DFT results

| formula | symmetry | system | method | remark | result | observed |
|---|---|---|---|---|---|---|
| alpha-Al2O3 | R-3c | Ca on Al's site next to interstitial H, charge +2, C1 symmetry | HSE06 at r²SCAN's lattice | - | bond length H-O (at the defect) 0.983 Å; distance H···O (to the nearest acceptor that the defect's H faces) 1.772 Å | - |
| initially bare Ni(111), after adsorbing 28.9 H per nm² | - | 0.62 nm² cell | RPBE//r²SCAN+rVV10 | its electronic state is in doubt; r2SCAN+rVV10 missed its lab check on level shifts | work function 4.85 eV; change in work function from the unmodified surface -0.07 eV | - |
| the aqueous cleavage of the Si-Si bond of Si(OSiH3)(SiH3)2-SiH3 (a cluster model of silicon under its native oxide) by OH⁻ | - | 3 further explicit waters, etchant at 1 mol/L, associative path | ωB97M-V/SMD//B3LYP-D4 | this method missed its lab check | Gibbs energy of the reactant complex relative to the separated reactants (25 °C) 34.9 kJ/mol; Gibbs energy of the first intermediate relative to the separated reactants (adduct, 25 °C) 12.3 kJ/mol; Gibbs energy of the second transition state relative to the separated reactants (Si-Si breaks, 25 °C) 32.9 kJ/mol; Gibbs energy of the second intermediate relative to the separated reactants (with the bond broken and a new group on the center, 25 °C) 6.7 kJ/mol; Gibbs energy of the product complex relative to the separated reactants (25 °C) -106.8 kJ/mol | - |
| zinc blende GaN doped with 16.7% B on the cation sites | - | zero external stress, random alloy modelled by one Ga40B8N48 SQS | HSE06 on r²SCAN+rVV10 geometries | not checked against measurements | energy relative to the wurtzite phase 16.8 meV per formula unit | - |
| BN | F-43m | brittle cleavage parallel to the (110) crystallographic plane, both surfaces B–N terminated, initial interplanar distance 1.28 Å at the cleavage plane | r²SCAN | - | rigid separation energy (at a rigid opening of 0.15 Å) 0.479 J/m²; rigid separation energy (at a rigid opening of 0.3 Å) 1.569 J/m²; rigid separation energy (at a rigid opening of 0.45 Å) 2.896 J/m²; rigid separation energy (at a rigid opening of 0.6 Å) 4.234 J/m²; rigid separation energy (at a rigid opening of 0.8 Å) 5.818 J/m²; rigid separation energy (at a rigid opening of 1.05 Å) 7.312 J/m² | - |
| non-crystalline In-Zn oxide of metal composition In:Zn = 1:5 | - | O atom (bonded to 4 Zn; 2.54 Å from the defect) at interstitial H (charge -1; as H on metal; nearest metals Zn at 1.6 Å, Zn at 1.9 Å, Zn at 2.4 Å, Zn at 2.4 Å and Zn at 2.9 Å) | LAK on r²SCAN geometries | such values missed their lab check; a learned potential made the glass; usually not the lowest form at this charge | quadrupole coupling C_Q of ¹⁷O 2.66 MHz | - |
| SiO2-covered Si(001) (model #3) | - | Si atom (bonded to 4 O at 1.60 to 1.65 Å; 4.8 Å from the defect's centre; 3.0 Å into the amorphous SiO2 from the interface) at interstitial H (charge +1; 4.8 Å into the amorphous SiO2 from the interface) in a stack | r²SCAN ΔSCF on HSE06 geometries | atoms' shifts narrowly missed their lab check; one small model of the interface; the frozen core made Si's shifts 12% too large in test molecules; includes this model's interface dipole | core-level Si 2p binding-energy shift (relative to the mean line inside the Si without the defect) 4.66 eV | - |
| cluster of 2 Au atoms on a WSe2 monolayer | - | no reaction with the surface | HSE06+D3(BJ)//r²SCAN+rVV10 | the same calculation in r2SCAN+rVV10 missed its lab check | energy of the heaped or upright form less the flat-lying form -0.22 eV | - |
| pristine tungsten (110) substrate | - | C atom (bonded to 2 O and C, and to W of the surface) of intact adsorbed EtCOOH, surface coverage 0.88 nm⁻² | r²SCAN on r²SCAN+rVV10 geometries | - | Bader charge of C (ground state) 0.56 e; Bader charge of C (with the core hole, counting its charge) -0.17 e; adsorbate's gain of Bader electrons with the core hole (which overstates the charge transfer) 0.66 | - |
| Cu substituting for Si at the Σ13 (510)[001] symmetric tilt grain boundary in diamond-cubic Si | - | q = 0, 1 solute atom per 1.51 nm² | DD-PBE0 | not checked against measurements | segregation energy from a substitutional site in bulk Si (negative if bound) (most stable site) -0.85 eV | - |
| layer of atomic O on the Si-terminated C54-TiSi2(111) surface | - | axes a < b < c, 10.3 O atoms/nm² | rev-vdW-DF2 | this method missed its lab check on pure metals; the clean surface is partly reconstructed; metastable, as a structure with one of the layer's atoms under the surface lies lower | mean adsorption energy per O atom (O taken from gaseous H2O minus H2, negative if exothermic) -1.31 eV | - |
| a-InGaZnO (In:Ga:Zn = 2:1:3) | - | O atom (neighbours Zn at 1.92 Å (which has 4 O), In at 2.03 Å (4 O), In at 2.09 Å (6 O); 3.18 Å from the defect) at an O vacancy (charge +1; the missing O was bonded to 1 In and 2 Zn; nearest metals Zn at 1.6 Å, In at 2.0 Å, Zn at 2.5 Å, Zn at 3.3 Å and Zn at 3.4 Å) | LAK on r²SCAN geometries | a learned potential made the glass; the structure isn't a minimum in HSE06; it may ionize in a larger cell; this form is never the stable one in HSE06 | net s spin on the atom (in its PAW sphere) 0.006 electrons; net p spin on the atom (in its PAW sphere) 0.075 electrons | - |
| intermetallic LaPd5 | P6/mmm | - | r²SCAN | - | lattice constant a 5.347 Å; lattice constant c 4.467 Å | a = 5.3, c = 4.431 Å (diffraction) |
| gas-phase dissociation MgCl(OiPr) → MgCl + OiPr | - | - | CCSD(T)//ωB97X-D3(BJ) | not checked against measurements | bond dissociation energy at 0 K 4.25 eV | - |
| amorphous Si3N4 with surface densities of 4.3 NH2 and 4.3 NH per nm² | - | reaction N-H* + MoCl5 → N-MoCl4* + HCl at a full inhibitor layer of acetic acid (bound by AcOH + NH2* → C2H3O2* + NH3; 4.3 per nm²), less one molecule per cell,, slab cell with a surface area of 1.16 nm² | r²SCAN+rVV10 | not checked against measurements; a higher saddle may lie on the way; from a constrained structure, not a true saddle; its edge-sharing tetrahedra may be unusually reactive; one patch of a glass that a learned potential made; the slab has a lower form | transition-state energy (relative to the separated reactants) -0.94 eV; activation barrier (from the adsorbed state) 0.38 eV; shift of the transition-state energy by the inhibitor (inhibited less uninhibited surface, each at its best site) 0.06 eV | - |
| Ir(111) with a single adatom | - | reaction Ir(hfac)3* → Ir(hfac)3(g) at the added Ir atom (originally bonded to 3 Ir), A = 1.59 nm² per surface cell | RPBE//r²SCAN+rVV10 | not checked against measurements | desorption energy of the etch product -2.20 eV | - |